Calculated properties

Compound; Symmetry; System; observed; Functional; Remark; ω_max(Γ) [cm^-1]
beta-Li3VO4; -; under biaxial strain of +1.5% in the (001) plane, other dimensions fixed; unstrained Li3VO4 (Pmn21): highest zone-centre phonon 884 cm⁻¹ (powder, infrared absorption); PBEsol; without LO-TO splitting; 835
HgS; F-43m; on the lattice of HgSe; HgS (F-43m): highest zone-centre phonon 177 cm⁻¹ (film, optical spectra); LDA; without LO-TO splitting; 132
HfZrV4N6; C2/m; -; -; PET-OMat-S (machine-learned potential); without LO-TO splitting; 640
Cd3ZnSe4; Pm; -; -; LDA; without LO-TO splitting; 218